Computed values

[DFT (r2SCAN)] tetragonal Cu4Se4Zr (I-42m) (remark: without LO-TO splitting): highest-frequency Γ mode without LO–TO splitting = 298 1/cm
[DFT (r2SCAN)] stillwellite-type BO5PPb (remark: has imaginary modes; without LO-TO splitting): highest-frequency Γ mode without LO–TO splitting = 1172 1/cm
[DFT (r2SCAN)] bixbyite O3Tm2 (remark: without LO-TO splitting): highest-frequency Γ mode without LO–TO splitting = 616 1/cm [experiment: highest zone-centre phonon 604 cm⁻¹ (powder, Raman)]
[r2SCAN+U] monoclinic Ba2LaMoO6 (C2/m) (remark: without LO-TO splitting): highest-frequency Γ mode without LO–TO splitting = 761 1/cm
[r2SCAN+U] monoclinic FeNa4O3 (Cc) (remark: without LO-TO splitting): highest-frequency Γ mode without LO–TO splitting = 584 1/cm
[DFT (r2SCAN)] hexagonal RhSmSn (P-62m) (remark: without LO-TO splitting): highest-frequency Γ mode without LO–TO splitting = 182 1/cm
[r2SCAN+rVV10] orthorhombic BaCl4Zn (Pbcn) (remark: without LO-TO splitting): highest-frequency Γ mode without LO–TO splitting = 304 1/cm
[DFT (r2SCAN)] α-Cs2MoO4 (Pnma) (remark: without LO-TO splitting): highest-frequency Γ mode without LO–TO splitting = 907 1/cm
[r2SCAN+rVV10] MnSbO (P4/nmm) (remark: has imaginary modes; without LO-TO splitting): highest-frequency Γ mode without LO–TO splitting = 535 1/cm
[r2SCAN+rVV10] Ba4SnSb4 (P42/nmc) (remark: without LO-TO splitting): highest-frequency Γ mode without LO–TO splitting = 176 1/cm
[DFT (r2SCAN)] tetragonal CuGaMg2S4 (I-42m) (remark: without LO-TO splitting): highest-frequency Γ mode without LO–TO splitting = 375 1/cm
[r2SCAN+U] orthorhombic perovskite FeO3Ti (remark: has imaginary modes; without LO-TO splitting): highest-frequency Γ mode without LO–TO splitting = 758 1/cm [experiment: FeO3Ti (ilmenite, R-3): highest zone-centre phonon 681.7 cm⁻¹ (300 K, Raman spectroscopy)]
[r2SCAN+U] monoclinic B2Ca2CoO6 (C2/m) (remark: without LO-TO splitting): highest-frequency Γ mode without LO–TO splitting = 1295 1/cm
[r2SCAN+U] β-FeLiO4P (remark: without LO-TO splitting): highest-frequency Γ mode without LO–TO splitting = 1100 1/cm
[DFT (r2SCAN)] sigma-phase AlNb2 (remark: without LO-TO splitting): highest-frequency Γ mode without LO–TO splitting = 395 1/cm
[DFT (r2SCAN)] trigonal CF2Gd2 (P-3m1) (remark: without LO-TO splitting): highest-frequency Γ mode without LO–TO splitting = 528 1/cm
[r2SCAN+rVV10] NaLa6OsI12 (R-3) (remark: without LO-TO splitting): highest-frequency Γ mode without LO–TO splitting = 156 1/cm
[r2SCAN+U] triclinic BaCo2O14P4 (P-1) (remark: without LO-TO splitting): highest-frequency Γ mode without LO–TO splitting = 1204 1/cm
[r2SCAN+U] cubic O6Sr2VW (Fm-3m) (remark: has imaginary modes; without LO-TO splitting): highest-frequency Γ mode without LO–TO splitting = 769 1/cm
[DFT (r2SCAN)] monoclinic Er2O7Si2 (C2/m) (remark: without LO-TO splitting): highest-frequency Γ mode without LO–TO splitting = 1093 1/cm
[DFT (r2SCAN)] Ba3V2O8 (R-3m) (remark: without LO-TO splitting): highest-frequency Γ mode without LO–TO splitting = 872 1/cm
[r2SCAN+rVV10] orthorhombic Ba2Se3Te (Immm) (remark: has imaginary modes; without LO-TO splitting): highest-frequency Γ mode without LO–TO splitting = 174 1/cm
[DFT (r2SCAN)] rhombohedral NaO6RhSr3 (R-3c) (remark: without LO-TO splitting): highest-frequency Γ mode without LO–TO splitting = 616 1/cm
[r2SCAN+rVV10] tetragonal Ca4P2Te (I-42d) (remark: without LO-TO splitting): highest-frequency Γ mode without LO–TO splitting = 281 1/cm
[DFT (r2SCAN)] tetragonal BaMnPr2S5 (I4/mcm) (remark: without LO-TO splitting): highest-frequency Γ mode without LO–TO splitting = 384 1/cm
[DFT (r2SCAN)] trigonal AsO6SbSr (P312) (remark: without LO-TO splitting): highest-frequency Γ mode without LO–TO splitting = 708 1/cm
[r2SCAN+rVV10] tetragonal AlInSb2 (P-4m2) (remark: without LO-TO splitting): highest-frequency Γ mode without LO–TO splitting = 314 1/cm
[r2SCAN+rVV10] tetragonal CuIn2PSe2 (I-4m2) (remark: without LO-TO splitting): highest-frequency Γ mode without LO–TO splitting = 319 1/cm
[DFT (r2SCAN)] AgZnPdF6 (C2/c) (remark: without LO-TO splitting): highest-frequency Γ mode without LO–TO splitting = 519 1/cm
[DFT (r2SCAN)] Pb2ZrTiO6 (P4mm) (remark: has imaginary modes; without LO-TO splitting): highest-frequency Γ mode without LO–TO splitting = 809 1/cm
[DFT (r2SCAN)] BaCaTi2N4 (P4mm) (remark: without LO-TO splitting): highest-frequency Γ mode without LO–TO splitting = 816 1/cm
[DFT (r2SCAN)] orthorhombic O7ReTb3 (Amm2) (remark: without LO-TO splitting): highest-frequency Γ mode without LO–TO splitting = 812 1/cm